1. MgSnBr6 (P312): PBEsol hole mass (harmonic mean over directions) 0.485 m_e, shear modulus (Hill average) 15.24 GPa, Young's modulus (Hill average) 39.22 GPa, elastic constant C11 49.61 GPa, elastic constant C12 20.79 GPa
2. GaCs$_2$H$_4$F (P4/mmm): SevenNet-0 (machine-learned potential) elastic constant C44 10.54 GPa, Poisson's ratio (Hill average) 0.245, longitudinal speed of sound in a polycrystal 2.932 km/s, transverse speed of sound in a polycrystal 1.703 km/s, elastic Debye temperature 201.1 K
3. TaPt2Se3Te3 (P3m1): HSE06+D3(BJ) computed band gap 0.00 eV
4. NbSnBaNaO$_6$ (F$\bar{4}$3m): PBEsol shear modulus (Hill average) 96.37 GPa, Young's modulus (Hill average) 243.0 GPa, elastic constant C11 329.4 GPa, elastic constant C12 89.45 GPa, elastic constant C44 83.22 GPa
5. ZrAu7 (Fm-3m): HSE06 volume 18.1 Å³/atom
6. TaLi$_2$O$_3$ (C2/m), ordered Imm2 structure: SevenNet-l3i5 (machine-learned potential) energy relative to the C2/m order -8.724 meV/atom
7. InIr$_7$ (Fm$\bar{3}$m): HSEsol computed band gap 0.00 eV
8. LiNbO3-type magnesium titanate (R3c), uniaxial [1$\bar{1}$00] strain of +2.25%: MGGAC hole mass (harmonic mean over directions) 2.120 m_e
9. C$_6$H$_8$As$_2$ (P2$_1$/c): rVV10 (remark: without LO-TO splitting) top optical phonon 3015 cm-1
10. MoNb$_2$TaS$_8$ (P$\bar{6}$m2), uniaxial [1$\bar{1}$00] strain of +1.5%: r2SCAN+D3(BJ) mean transverse strain -0.314 %
11. W3Mo3Pt2 (P-4m2): LDA+SOC computed band gap 0.00 eV
12. Ga$_5$In$_2$P$_7$ (R3m), +4.5% strain along the [0001] axis, no transverse cell relaxation: r2SCAN computed smallest direct gap 0.900 eV
13. Cu$_6$AgNi (Pmm2), under biaxial strain of +2% in the (010) plane, other dimensions fixed: r2SCAN density of states within about 0.2 eV of the Fermi level 0.385 states/eV per atom, energy relative to the unstrained cell 10.54 meV/atom, mean in-plane stress, positive in tension 6.535 GPa
14. TaAsS (Immm): HSE06 density of states within about 0.2 eV of the Fermi level 0.320 states/eV per atom
15. W5Co (Cmmm), -0.75% uniaxial strain along [100]: HSE06 (remark: doubtful) energy relative to the unstrained cell 1.072 meV/atom, uniaxial stress, positive in tension -3.115 GPa
16. MnCaBaO$_4$ (Fmm2): r2SCAN (remark: doubtful) hole mass (harmonic mean over directions) 1.348 m_e
17. ScLiSe$_2$ (P3m1): r2SCAN energy of formation -1.81 eV/atom
18. SrNbNO2 (Ima2): r2SCAN computed smallest direct gap 1.847 eV; vs measured: SrNbNO2 (alloy, I4/mcm): band gap 1.9 eV (optical absorption edge)
19. hafnium silicate (Cmmm), +2.4% isotropic strain within the (010) plane: PBEsol hole mass (harmonic mean over directions) 1.632 m_e, mean in-plane stress, positive in tension 16.46 GPa
20. C10H6N2O4 (P-1), at 3 GPa: r2SCAN+D3(BJ) lowest optical phonon at the zone centre (negative if imaginary) 63.25 cm⁻¹
21. Cu$_3$CaO$_4$ (Cmmm), -1.5% strain along the [010] axis, no transverse cell relaxation: HSE06 (remark: doubtful) computed band gap 2.62 eV
22. Al$_3$In$_4$P$_5$As$_2$ (R3m), uniaxial [11$\bar{2}$0] strain of +3%: r2SCAN computed band gap 1.21 eV
23. ordered HgS$_{0.25}$Se$_{0.25}$Te$_{0.5}$ (I$\bar{4}$), under biaxial strain of +2.4% in the (100) plane, other dimensions fixed: MACE-MPA-0 (machine-learned potential) energy relative to the unstrained cell 9.244 meV/atom, mean in-plane stress, positive in tension 1.815 GPa
24. A15 Nb3Pt (Pm-3n), -2% biaxial strain in the (110) plane: PBEsol volume 16.5 Å³/atom; vs measured: unstrained Nb3Pt (Pm-3n): volume 17.16 Å³/atom (diffraction)